Calculated properties

When C14 Laves phase Cr2Ti is calculated with CHGNet 0.3.0 (machine-learned potential), the volume is 13.5 Å³ per atom. In the lab, it shows a volume of 14.05 Å³/atom (diffraction).

We ran AM05 on Ti2P2O9 [No. 14] (under uniaxial strain of +1.6% in the [010] direction, other dimensions fixed) and found that its computed band gap is 3.01 eV.

We ran rev-vdW-DF2 on CrFCl2 [No. 71] and found that its hole mass (harmonic mean over directions) is 3.318 m_e and its largest spin moment on one atom is 2.823 μB.

When NiScO3 [No. 62] is calculated with PBEsol+DMFT, the largest lasting moment of a d shell in the paramagnet is 0.687 μB, the largest instantaneous moment of a d shell is 1.382 μB and the mass enhancement of the quasiparticles is 2.887.

When Mo2Ca2NO5 [No. 123] (in the unit cell of Sr2Mo2NO5) is calculated with r²SCAN, the mean distance to the nearest neighbour is 2.132 Å and the mean distance from the Ca site to its 12 nearest neighbours is 2.805 Å.

We ran GGA-PBEsol on PdRu2Co [No. 123] (remark: doubtful) and found that its net moment is 0.28 μB per atom.

When BiLa4As2Te [No. 10] is calculated with HSE, the lowest optical phonon at the zone centre (negative if imaginary) is 64.49 cm⁻¹.

When Pb2SnSTe2 [No. 12] (ordered variant in C2/m) is calculated with MS1 (remark: doubtful: it includes the strain energy of another functional's geometry), the energy relative to the Imm2 order is -0.971 meV/atom.

When NbTaSc2O8 [No. 3] is calculated with MACE-MPA-0+D3(BJ) (machine-learned potential), the energy of formation is -3.32 eV per atom.

When In3NaSb2Te2 [No. 115] is calculated with GGA-PBEsol, the bulk modulus is 30 GPa.

We ran r²SCAN on HgPt2Sc [No. 123] and found that its density of states within about 0.2 eV of the Fermi level is 0.445 states/eV per atom, its mean Fermi velocity is 5.549 10⁵ m/s, its Poisson's ratio (Hill average) is 0.376, its longitudinal speed of sound in a polycrystal is 3.837 km/s, its transverse speed of sound in a polycrystal is 1.713 km/s and its elastic Debye temperature is 222.1 K.

When Co3FeN [No. 221] (under uniaxial strain of +2.4% in the [110] direction, other dimensions fixed) is calculated with PBEsol+DMFT, the largest lasting moment of a d shell in the paramagnet is 2.838 μB and the largest instantaneous moment of a d shell is 2.953 μB.

When mu-phase Ni7Ta6 is calculated with HSE, the computed band gap is 0.00 eV.

We ran SevenNet-0 (machine-learned potential) on Cu2USr2S5 [No. 12] (shear strain of +1.5% between the [001] and [010] directions) and found that its energy relative to the unstrained cell is 0.258 meV/atom and its shear stress is 0.254 GPa.

We ran rSCAN on AgF2H [No. 166] (biaxially strained by +2% in the (0001) plane, cell otherwise fixed) (remark: doubtful) and found that its hole mass (harmonic mean over directions) is 5.795 m_e.

When GaNiMo4S8 [No. 216] (in the unit cell of Cr4NiGaS8) is calculated with MACE-MPA-0 (machine-learned potential), the bulk modulus is 121 GPa.

We ran GGA-PBEsol on GdCsSeS [No. 10] and found that its bulk modulus is 40 GPa.

We ran SevenNet-l3i5 (machine-learned potential) on Sc3RuRh2Ga3 [P-62m] and found that its elastic constant C44 is 20.16 GPa, its Poisson's ratio (Hill average) is 0.423, its longitudinal speed of sound in a polycrystal is 4.753 km/s, its transverse speed of sound in a polycrystal is 1.734 km/s and its elastic Debye temperature is 229.8 K.

We ran LDA on SnPtRhSc [No. 119] (biaxially strained by +4.5% in the (110) plane) and found that its density of states within about 0.2 eV of the Fermi level is 0.570 states/eV per atom and its mean Fermi velocity is 2.615 10⁵ m/s.

We ran SevenNet-0 (machine-learned potential) on AlK2F6 [No. 164] and found that its volume is 14.8 Å³ per atom.

When Fe2AgGa3 [P4/mmm] is calculated with HSE (remark: doubtful: it relaxed to a cell whose proportions differ from the given one's by over 8%), the net moment is 0.83 μB per atom.

We ran PET-OMat-S (machine-learned potential) on Cs2HAuBr6 [No. 139] (remark: without LO-TO splitting) and found that its top optical phonon is 687 cm⁻¹.

We ran GGA-PBEsol on theta-CuAl2 [No. 140] (uniaxial [100] strain of -0.75%) and found that its volume is 14.5 Å³ per atom. When unstrained CuAl2 (I4/mcm) is measured, the volume is 14.96 Å³/atom (diffraction).

When NiMoTi2 [No. 123] is calculated with revTPSS, the density of states within about 0.2 eV of the Fermi level is 0.930 states/eV per atom and the mean Fermi velocity is 2.969 10⁵ m/s.

When Sc2ZnO [No. 166] is calculated with SevenNet-l3i5 (machine-learned potential) (remark: doubtful: it relaxed to a cell whose proportions differ from the given one's by over 8%), the shear modulus (Hill average) is 65.05 GPa, the Young's modulus (Hill average) is 170.5 GPa, the elastic constant C11 is 255.7 GPa, the elastic constant C12 is 114.3 GPa, the elastic constant C13 is 93.09 GPa and the elastic constant C33 is 241.3 GPa.

We ran r²SCAN on YC [No. 194] and found that its density is 5.011 g/cm³, its mean distance to the nearest neighbour is 2.563 Å, its lattice constant a is 3.495 Å, its lattice constant c is 6.322 Å and its shortest distance from Y to another atom is 2.563 Å.

We ran GAM on AlTa8P3 [No. 89] and found that its density of states within about 0.4 eV of the Fermi level is 0.564 states/eV per atom.

We ran MACE-MPA-0 (machine-learned potential) on Sc2BaTe4O12 [No. 2] and found that its bulk modulus is 35 GPa.

When Ba3Zn2Sn4 [C2/m] (+2% biaxial strain in the (001) plane) is calculated with SevenNet-l3i5 (machine-learned potential), the volume is 34.4 Å³ per atom.

We ran GGA-PBEsol on HfNbCN [No. 160] and found that its energy of formation is -1.27 eV per atom.

When Cu2BeGeS4 [No. 5] is calculated with HSE, the onset of strong absorption (10 per μm) is 3.138 eV, the reflectance at 589 nm is 20.45 %, the refractive index at 589 nm is 2.651, the extinction coefficient at 589 nm is 0.000, the refractive index at 193 nm is 2.870 and the extinction coefficient at 193 nm is 1.392.

When Sr2YScCu4Zn4 [C2/m] is calculated with GGA-PBEsol, the bulk modulus is 58 GPa.